Simulation summary

Experiment gives CaCO3 (R-3c) a bulk modulus of 73 GPa (calcite, 298 K, adiabatic, polycrystalline average). PBEsol gives calcite CaCO$_{3}$ a bulk modulus of 81 GPa. PBEsol gives B2 PdCu [Pm-3m] a bulk modulus of 185 GPa. In the lab, AlCo (Pm-3m) shows a bulk modulus of 162 GPa. PBEsol gives B2 AlCo a bulk modulus of 196 GPa. PBEsol gives LiAsH6 [R-3] a bulk modulus of 22 GPa. Measurements on PbS (Fm-3m) find a bulk modulus of 62.8 GPa (rocksalt (B1)). PET-OMAD-S (machine-learned potential) predicts that rock-salt PbS (relaxed from the rocksalt structure) has a bulk modulus of 53 GPa. LDA gives NbSiC$_{2}$ [#115] a bulk modulus of 206 GPa. PET-OMAD-S (machine-learned potential) predicts that AlIn$_{2}$P$_{2}$Sb [#119] has a bulk modulus of 61 GPa. Experiment gives CaSe (Fm-3m) a bulk modulus of 51 GPa. PBEsol predicts that B1 CaSe has a bulk modulus of 52 GPa. PBEsol gives Ag$_{3}$RbBr$_{4}$ [#221] a bulk modulus of 35 GPa. When unstrained MgO (periclase, Fm-3m) is measured, the bulk modulus is 160 GPa (isothermal). PBEsol predicts that MgO (sheared by +2.25% between the [001] and [110] axes) has a bulk modulus of 158 GPa. PBEsol predicts that fergusonite YNbO4 [C2/c] has a bulk modulus of 155 GPa. PBEsol predicts that InAlP2 [P3m1] has a bulk modulus of 76 GPa.